tetragonal As2O2Te (I4/mmm) was studied in SCAN+rVV10, where its volume equals 15.5 Å^3/atom.
Within r2SCAN, Sr2IrPt3Al4 (P-4m2) is found to have a volume of 19.4 Å^3/atom.
monoclinic TaSeS (Pm) was studied in r²SCAN+D3(BJ), where its volume equals 20.6 Å^3/atom.
When MgGeO3 (C2/c) is measured, the volume is 10.88 Å³/atom (293 K, diffraction). perovskite magnesium metagermanate (Pnma) was studied in PBEsol, where its volume equals 9.3 Å^3/atom.
Within PET-MAD-S 1.6 (machine-learned potential), tetragonal magnesium gold tin selenide (MgAu2SnSe4) (I-4) is found to have a volume of 26.8 Å^3/atom.
Within HSEsol, CsNa2Sb (Fm-3m) is found to have a volume of 31.7 Å^3/atom.
In experiments on unstrained Si (Fd-3m), the volume is 20.02 Å³/atom (diffraction). open-framework silicon (Si24) (-0.8% [001] uniaxial strain) was studied in PBEsol, where its volume equals 21.5 Å^3/atom.
Within SOGGA, tetragonal barium zinc gallium germanide (BaZnGa2Ge) (I-4m2) is found to have a volume of 21.2 Å^3/atom.
Within HSE06, cubic intermetallic Rh7Cd (Fm-3m) is found to have a volume of 14.1 Å^3/atom.
As measured, Ti2Ga (P63/mmc) has a volume of 16.15 Å³/atom (diffraction). Within PET-OMat-S (machine-learned potential), orthorhombic intermetallic Ti2Ga (Cmcm) is found to have a volume of 16.3 Å^3/atom.
Within vdW-DF3-opt2, trigonal CsGeO6Cl (P312) is found to have a volume of 14.9 Å^3/atom.
Within PET-OMAD-S (machine-learned potential), monoclinic Sb4SSe5 (C2/m) is found to have a volume of 27.2 Å^3/atom.